Q: What does DFT (LDA) give for BaAu$_{2}$ZrSe$_{4}$ in Imm2, #44 (remark: doubtful: it includes the strain energy of another functional's geometry)?
A: The formation energy per atom is -0.66 eV/atom.

Q: What does DFT-PBEsol give for Ga$_{3}$AlN$_{2}$As$_{2}$ in Cmm2, #35?
A: The largest N–ligand distance in the first coordination shell is 2.069 Å.

Task: estimate the DFT-r2SCAN result for LiAsF$_{6}$ in R-3, #148.
Answer: formation energy per atom -2.49 eV/atom

Q: What does DFT-PBEsol give for PdPtTe$_{2}$ in P-3m1, #164?
A: The unit-cell edge length a is 4.204 Å, the length of lattice vector c is 5.606 Å, the mass per unit volume is 10.77 g cm⁻³, the average nearest-neighbor distance ⟨d$_{NN}$⟩ is 2.789 Å, the minimum distance from Pd to its nearest neighbors is 2.803 Å and the largest Pd–ligand distance in the first coordination shell is 2.822 Å.

Task: estimate the CHGNet 0.3.0 (machine-learned potential) result for Na$_{3}$Fe$_{3}$NiO$_{8}$ in R-3m, #166 (remark: without LO-TO splitting).
Answer: ω$_{max}$(Γ) 432 cm⁻¹

Task: estimate the PBE+SOC result for cubic WO$_{3}$.
Answer: calculated E$_{g}$ 0.44 eV
Experiment gives WO3 (phase not stated) a band gap of 2.8 eV (orthorhombic).

Task: estimate the AM05 result for GeCu2O4 in I-42m.
Answer: volume per atom 11.8 Å3/atom

Task: estimate the PET-OMat-S (machine-learned potential) result for Zr$_{3}$TiSiAl$_{3}$ in Pm, #6 (remark: without LO-TO splitting).
Answer: ω$_{max}$(Γ) 331 cm⁻¹

Task: estimate the SevenNet-l3i5 (machine-learned potential) result for LuFe6Ge3Si3 in P-6m2.
Answer: lowest optical phonon frequency at Γ (imaginary shown as negative) 84.12 cm⁻¹

Q: What does DFT-r2SCAN give for Ta3Nb3C2N4 in Cm (+2% biaxial strain in the (001) plane)?
A: The calculated E$_{g}$ is 0.00 eV.

Q: What does DFT-PBEsol give for a two-dimensional (2D) nanosheet of FePTe$_{3}$ (+2% in-plane uniaxial strain perpendicular to the shortest lattice vector)?
A: The energy relative to the unstrained structure is 3.040 meV atom⁻¹ and the uniaxial stress as force per unit width (positive for tension) is 1.289 N/m.

Q: What does MACE-MPA-0 (machine-learned potential) give for Re$_{3}$Mn$_{3}$In$_{2}$C$_{2}$ in P-4m2, #115 (-1.5% (001) biaxial strain) (remark: not the ground state)?
A: The energy relative to the unstrained structure is 6.977 meV atom⁻¹ and the mean in-plane stress (negative in compression) is -5.756 GPa.

Task: estimate the DFT-PBEsol result for Pb$_{3}$Si$_{5}$ in Pmm2, #25.
Answer: volume per atom 26.6 Å3/atom

Q: What does PET-OMat-S (machine-learned potential) give for Ag$_{3}$Cu$_{2}$NiSn$_{2}$ in Pm, #6 (remark: without LO-TO splitting)?
A: The ω$_{max}$(Γ) is 185 cm⁻¹.

Q: What does DFT-r2SCAN give for MnFeRh2 in P4/mmm?
A: The magnetic moment is 0.00 μB/atom.

Q: What does DFT-PBEsol give for a two-dimensional (2D) nanosheet of HfTeS$_{2}$ (remark: doubtful: it includes the strain energy of another functional's geometry)?
A: The formation energy per atom is -1.09 eV/atom.

Task: estimate the PBE+D3(BJ) result for Al$_{2}$Te$_{3}$ in P-3m1, #164.
Answer: mass per unit volume 5.451 g cm⁻³, average nearest-neighbor distance ⟨d$_{NN}$⟩ 2.741 Å, unit-cell edge length a 3.980 Å, length of lattice vector c 9.699 Å and average distance from the Te site to its first coordination shell 2.821 Å
In the lab, Al2Te3 (hexagonal) shows a density of 4.5 g/cm³ (298 K).

Q: What does PBE+D3(BJ) give for Ga2TeSe in P-6m2?
A: The formation energy per atom is -0.41 eV/atom.

Task: estimate the PET-MAD-S 1.6 (machine-learned potential) result for hexagonal MoP (-2.4% (0001) biaxial strain) (remark: without LO-TO splitting).
Answer: ω$_{max}$(Γ) 373 cm⁻¹
In the lab, unstrained MoP (P-6m2) shows a highest zone-centre phonon of 409 cm⁻¹ (single crystal, Raman at room temperature).

Task: estimate the DFT-PBEsol result for monoclinic ordered In0.5Ga0.5AlO3 in Cm.
Answer: volume per atom 10.8 Å3/atom

Q: What does PET-OMat-S (machine-learned potential) give for tetragonal PbTiO$_{3}$ in P4mm, #99 (-0.5% (110) biaxial strain) (remark: doubtful: it relaxed to a cell whose proportions differ from the given one's by over 8%)?
A: The energy relative to the unstrained structure is 0.333 meV atom⁻¹ and the mean in-plane stress (negative in compression) is -0.763 GPa.

Task: estimate the DFT (LDA) result for hawleyite (CdS).
Answer: Voigt–Reuss–Hill shear modulus 18.25 GPa, Young's modulus (Voigt–Reuss–Hill average) 50.02 GPa, elastic stiffness constant C$_{11}$ 77.85 GPa, elastic stiffness constant C$_{12}$ 57.53 GPa and elastic stiffness constant C$_{44}$ 27.00 GPa
In the lab, CdS (P63mc) shows a shear modulus of 15 GPa and a Young's modulus of 42 GPa.

Task: estimate the rev-vdW-DF2 result for GeScGaTe$_{4}$ in R3m, #160.
Answer: N(E) within ~0.2 eV of E$_{F}$ 0.424 states/eV per atom

Q: What does DFT-PBE give for SmCoGa in Pnma?
A: The volume per atom is 21.4 Å3/atom.
In experiments on SmCoGa (Pnma), the volume is 18.65 Å³/atom (diffraction).

Q: What does DFT-PBE give for Ta$_{3}$HfC$_{2}$ in P6$_{3}$/mmc, #194 (at the lattice parameters of Ta$_{3}$AlC$_{2}$)?
A: The N(E) within ~0.4 eV of E$_{F}$ is 0.547 states/eV per atom.

Q: What does PET-OMAD-S+D3(BJ) (machine-learned potential) give for HfZrCl8 in P2?
A: The formation energy per atom is -1.92 eV/atom.

Q: What does PW91 give for Ni3Fe in Pmmn (+1.5% shear strain between [100] and [001])?
A: The magnetic moment is 1.13 μB/atom.
Measurements on unstrained Ni3Fe (Pm-3m) find a saturation moment per atom of 1.183 μB (magnetic induction).

Q: What does PBE+D3(BJ) give for GaAlSb$_{2}$ in P-4m2, #115 (remark: without LO-TO splitting)?
A: The ω$_{max}$(Γ) is 329 cm⁻¹.

Q: What does DFT-PBE give for hcp Tc in P6$_{3}$/mmc, #194?
A: The N(E) within ~0.2 eV of E$_{F}$ is 1.013 states/eV per atom, the Voigt–Reuss–Hill shear modulus is 141.4 GPa, the Young's modulus (Voigt–Reuss–Hill average) is 366.9 GPa, the elastic stiffness constant C$_{11}$ is 489.8 GPa, the elastic stiffness constant C$_{12}$ is 224.0 GPa and the elastic stiffness constant C$_{13}$ is 187.7 GPa.
Measurements on it find a shear modulus of 123 GPa (hcp, polycrystal, 298 K) and a Young's modulus of 322 GPa (hcp, polycrystal, 298 K).

Q: What does PBE+D3(BJ) give for TlGaSeTe in P-6m2, #187?
A: The formation energy per atom is -0.22 eV/atom.

Task: estimate the AM05 result for MgZn$_{4}$O$_{5}$ in Cm, #8 (+1% (100) biaxial strain).
Answer: directionally averaged hole effective mass (harmonic mean) 0.581 mₑ

Q: What does DFT-r2SCAN give for SiGe in P-6m2, #187 (+1.6% (0001) biaxial strain)?
A: The unit-cell edge length a is 3.969 Å, the length of lattice vector c is 6.430 Å, the mass per unit volume is 3.812 g cm⁻³, the average nearest-neighbor distance ⟨d$_{NN}$⟩ is 2.398 Å, the minimum distance from Ge to its nearest neighbors is 2.425 Å and the largest Ge–ligand distance in the first coordination shell is 2.473 Å.